Computed values

Q: What does PBEsol give for Sr4Pt (No. 10) (on the lattice of Ba4Pt)?
A: The lowest zone-centre optic mode frequency (negative when imaginary) is 26.20 cm⁻¹.

Q: What does PBEsol give for Ag2Al2Se2TeS (No. 1)?
A: The effective mass of electrons is 0.15 m_e.

Task: estimate the PBEsol result for BaMgGa (P4/nmm) (on the lattice of BaMgSi).
Answer: density of electronic states g(E) within roughly 0.2 eV on either side of the Fermi level 0.735 states/eV per atom, ħω_p (directional average) 3.057 eV, basal-plane Drude plasma energy ħω_p 3.611 eV, Drude plasma energy ħω_p along the c axis 1.400 eV, orientation-averaged ρλ product 19.88 10⁻¹⁶ Ω m² and (ρλ)_ab 14.80 10⁻¹⁶ Ω m²

Task: estimate the PBEsol result for Zn2AlNO2 (No. 36).
Answer: lowest zone-centre optic mode frequency (negative when imaginary) 111.6 cm⁻¹, one-third of the trace of the high-frequency dielectric tensor 4.576 and direction-averaged n(0) 2.139

Task: estimate the PBEsol result for Sc3Au2Rh (No. 123).
Answer: density of electronic states g(E) within roughly 0.2 eV on either side of the Fermi level 0.769 states/eV per atom, GH 36.47 GPa, E_VRH 99.88 GPa, elastic constant C11 151.7 GPa, elastic constant C12 119.1 GPa and elastic constant C13 106.9 GPa

Q: What does HSE06 give for Li2CaO2 (No. 164)?
A: The computed direct gap Eg,dir is 6.553 eV.

Task: estimate the LDA result for magnesium boron nitride (Mg3BN3) (No. 123).
Answer: vt (polycrystal) 4.285 km/s and elastic-constant Debye temperature TD 656.3 K

Task: estimate the PBEsol result for Zr3Pd4P4 (No. 121).
Answer: density of electronic states g(E) within roughly 0.4 eV on either side of the Fermi level 0.322 states/eV per atom

Task: estimate the WC result for zinc-blende beryllium telluride (+1% biaxial strain in the (111) plane).
Answer: computed VBM–CBM gap 1.88 eV
In the lab, unstrained BeTe (zinc blende, F-43m) shows a band gap of 2.8 eV (300 K, indirect, optical reflection).

Q: What does B3LYP give for AgInGa4Te3SSe4 (No. 8)?
A: The computed VBM–CBM gap is 1.62 eV.

Task: estimate the HSE06 result for CdZn3Se2Te2 (P3m1).
Answer: computed direct gap Eg,dir 0.870 eV

Task: estimate the PBEsol result for Rb4BeP2 (No. 166).
Answer: effective mass of electrons 0.29 m_e

Task: estimate the PET-OMat-S (machine-learned potential) result for La2PtMgN (No. 123).
Answer: GH 39.22 GPa, E_VRH 101.3 GPa, elastic constant C11 133.1 GPa, elastic constant C12 57.38 GPa, elastic constant C13 51.75 GPa and elastic constant C33 143.5 GPa

Task: estimate the r2SCAN result for ZrPd2Au (I4/mmm) (at 10 GPa).
Answer: lattice parameter along the a axis 3.996 angstrom, cell parameter along the c axis 7.970 angstrom, volumetric mass density 13.08 g/cm³, average distance from each atom to its closest neighbor 2.821 angstrom, minimum distance from Pd to its nearest neighbors 2.821 angstrom and distance from Pd to its farthest first-shell neighbor 2.825 angstrom

Task: estimate the LDA result for FrAuSe (Cmcm).
Answer: harmonic average of the effective mass of holes over crystal directions 0.209 m_e

Task: estimate the PBEsol+DMFT result for VCrPt4 (No. 47) (+3% uniaxial strain along [010]).
Answer: max. long-lived d moment (PM state) 2.821 Bohr magnetons and maximum short-time (τ = 0) d-shell moment 3.293 Bohr magnetons

Q: What does DD-PBE0 give for GaAl2N3 (Imm2) (at 5 GPa)?
A: The computed VBM–CBM gap is 5.05 eV.
Measurements on GaAl2N3 (alloy, P63mc) find a band gap of 4.87 eV (film, optical transmittance and reflectance).

Q: What does PBEsol give for WZnAl2 (Fmmm) (remark: doubtful: it relaxed to a cell whose proportions differ from the given one's by over 8%)?
A: The density of electronic states g(E) within roughly 0.4 eV on either side of the Fermi level is 0.104 states/eV per atom.

Task: estimate the HSE06 result for ZnCd3Sb8 (No. 1).
Answer: computed VBM–CBM gap 1.12 eV

Q: What does r2SCAN give for TaNiGa (No. 216) (-1% biaxial strain in the (001) plane)?
A: The lowest zone-centre optic mode frequency (negative when imaginary) is 198.8 cm⁻¹.

Task: estimate the PBEsol result for AlB2PAs2 (No. 44) (+2% uniaxial strain along [010]).
Answer: lattice parameter along the a axis 3.505 angstrom, unit-cell parameter b 10.74 angstrom, cell parameter along the c axis 5.052 angstrom, volumetric mass density 4.006 g/cm³, average distance from each atom to its closest neighbor 2.083 angstrom and minimum distance from Al to its nearest neighbors 2.311 angstrom

Task: estimate the HSE06 result for CaCuP (No. 194).
Answer: formation energy from the elements -0.96 eV atom⁻¹

Task: estimate the r2SCAN result for Zr2ZnAl3 (No. 166).
Answer: volumetric mass density 5.269 g/cm³, average distance from each atom to its closest neighbor 2.771 angstrom, lattice parameter along the a axis 5.305 angstrom, cell parameter along the c axis 12.75 angstrom and mean distance d_avg of the 6 nearest atoms from the Zn site 2.620 angstrom

Q: What does LDA give for YRhTe (F-43m) (-1.6% biaxial strain in the (111) plane)?
A: The computed direct gap Eg,dir is 0.487 eV.